Hf-Rh-Co compound Hf3RhCo2 (space group P4/mmm), (1 0 1) surface plane, 11.9 Å slab by N12 -> magnetic moment 0.21 μB/atom
Mn2CoZn (space group F-43m) by HSE06 -> magnetic moment 2.14 μB/atom
Pd-Ni compound PdNi3 (space group R-3m) by PBEsol+SOC -> magnetic moment 0.54 μB/atom [measured: Ni0.75Pd0.25 (alloy, Fm-3m): saturation moment per atom 0.59 μB]
Ir-Co compound IrCo (space group R-3m), (0001) surface plane, 8.3 Å slab by PBEsol -> magnetic moment 1.04 μB/atom
UPt (space group Cmcm), (001) surface, 4.0 Å film by LDA -> magnetic moment 0.98 μB/atom
(1 1 0)-oriented gadolinium chromate(V) zircon surface, 5.1 Å slab by PBEsol -> magnetic moment 1.33 μB/atom
Fe-Cr-Mo-Mn compound Fe6Cr2MoMn3 (space group Immm) by PBEsol -> magnetic moment 1.21 μB/atom
ScMnGe (scandium manganese germanide) (space group P4/nmm), (1 0 0) surface plane, 9.5 Å slab by r2SCAN -> magnetic moment 1.01 μB/atom
VSnPt2Se8 (vanadium tin platinum selenide) (space group C2/m), free-standing 2D crystal, 2-layer slab by rVV10 -> magnetic moment 0.08 μB/atom
Cu2Co2Cl6IBr (space group P1) by HSE12 -> magnetic moment 0.67 μB/atom
Ta-Mo-Rh compound Ta3Mo2Rh, slab cut parallel to the (010) plane, roughly 13 Å in thickness, a {110} face of the cubic parent, outermost molybdenum substituted with chromium by r2SCAN -> magnetic moment 0.30 μB/atom
Nb2CrFe2Ru (space group C2/m) by r2SCAN (remark: doubtful) -> magnetic moment 0.44 μB/atom
(0 0 1)-oriented cobalt tellurite surface (space group Pnma), 5.3 Å slab by r2SCAN+rVV10 (remark: not the ground state) -> magnetic moment 0.60 μB/atom
(0 0 1)-oriented erbium manganite surface (space group Pnma), 5.2 Å slab by PBEsol -> magnetic moment 1.38 μB/atom
Co3Si (space group Cmcm), (010) surface, 7.3 Å film by PBEsol -> magnetic moment 0.85 μB/atom
YTiO3 (space group R3c) by r2SCAN -> magnetic moment 0.20 μB/atom [measured: YTiO3 (orthorhombic GdFeO3-type perovskite, Pnma): saturation moment per atom 0.168 μB (single crystal, 5 K, SQUID magnetometry)]
CaCoO (calcium cobalt oxide) (space group P42/mmc) by HISS -> magnetic moment 0.35 μB/atom
Ta-Co-Al compound TaCoAl2 (space group P4/mmm), (1 1 0) surface plane, 12.0 Å slab by v2-sregTM -> magnetic moment 0.14 μB/atom
KNaLi2Ti2Cr2Se8 (space group C2/m) by r2SCAN -> magnetic moment 0.50 μB/atom
CsInVCl6 (cesium indium vanadium chloride) (space group P312), (11-20) surface plane, 13.0 Å slab by HISS (remark: not the ground state) -> magnetic moment 0.33 μB/atom
Li4MgCdCo2N4 (space group Pm) by PBEsol+SOC (remark: not the ground state) -> magnetic moment 0.44 μB/atom
TiMnSb (titanium manganese antimonide) (space group P4/nmm), (1 0 0) surface plane, 8.1 Å slab by PBEsol -> magnetic moment 0.22 μB/atom
Pt4Ni3Ga (space group I4/mmm) by HSE12s -> magnetic moment 0.63 μB/atom
Fe-In-Sn-Pb compound Fe6In2SnPb3 (space group Imm2) by r2SCAN+rVV10 (remark: not the ground state) -> magnetic moment 1.25 μB/atom